First-principles data

When unstrained LiFePO4 (olivine, orthorhombic, Pnma) is measured, the ordered moment is 4.09 μB (for Fe, quoted from earlier work).
Task: estimate the PBE result for lithium iron phosphate (space group R-3) ((0001) biaxial strain, ε = +1.5%) (remark: not the ground state).
Answer: largest spin moment on one atom 3.328 μB, energy relative to the unstrained cell 2.712 meV/atom and mean in-plane stress, positive in tension 2.587 GPa